At the PBE+D3(BJ) level, BiSbS3 [C2] (+1.2% biaxial strain in the (100) plane) (remark: doubtful: it relaxed to a cell whose proportions differ from the given one's by over 8%) shows a mean atomic volume of 24.6 Å3/atom. At the GGA-PBE level, InZnSiN3 [Cc] (+2.4% biaxial strain in the (001) plane) shows a computed minimum vertical band gap of 1.783 eV. Experimentally, unstrained GaLaO3 (Pnma) has a band gap of 4.4 eV. At the GGA-PBE level, rhombohedral GaLaO3 (-1.2% biaxial strain in the (0001) plane) shows a computed minimum vertical band gap of 3.743 eV. According to GGA-PBE, PbSnSSe [P4/mmm] has an a-axis lattice constant of 4.277 angstrom, a c lattice constant of 6.028 angstrom, a density ρ of 6.580 g/cm^3 and an average nearest-neighbor distance of 3.014 angstrom. At the PBE+U level, LiVC2O6 [R-3] shows an a-axis lattice constant of 4.690 angstrom and a c lattice constant of 15.28 angstrom. According to GGA-PBE, MoVTe4 (molybdenum vanadium telluride) [P-6m2] has a magnetic moment of 0.16 Bohr magnetons per atom. At the GGA-PBEsol level, ZrTiN2 [P4/mmm] (+1.5% uniaxial strain along [001]) shows a density of states N(E) averaged over approximately EF ± 0.2 eV of 0.429 states/eV per atom and a mean Fermi velocity ⟨vF⟩ of 7.152 10⁵ m/s. According to GGA-PBEsol, SnSi5Ge6 [P-4m2] has a ΔHf of 0.05 eV atom⁻¹. At the GGA-PBE level, intermetallic RuCoAl2 [Fm-3m] shows a mean atomic volume of 12.6 Å3/atom. As measured, GaN (wurtzite, P63mc) at ambient pressure has a density of 6.15 g/cm³. According to rVV10, GaN (gallium nitride) [P6_3/mmc] (at 4.5 GPa) has an a-axis lattice constant of 3.206 angstrom, a c lattice constant of 6.392 angstrom, a density ρ of 4.887 g/cm^3, an average nearest-neighbor distance of 1.851 angstrom, a shortest N–neighbor distance in the first coordination shell of 1.851 angstrom and a longest N–neighbour distance in the first coordination sphere of 1.851 angstrom. According to DFT-LDA, BiTaTe4 (bismuth tantalum telluride) [P-6m2] has a density of states N(E) averaged over approximately EF ± 0.2 eV of 0.866 states/eV per atom. As measured, unstrained C (diamond, Fd-3m) has a static permittivity of 5.5. According to r²SCAN, C [Fd-3m] (-0.5% uniaxial strain along [110]) has a static relative permittivity of 5.8.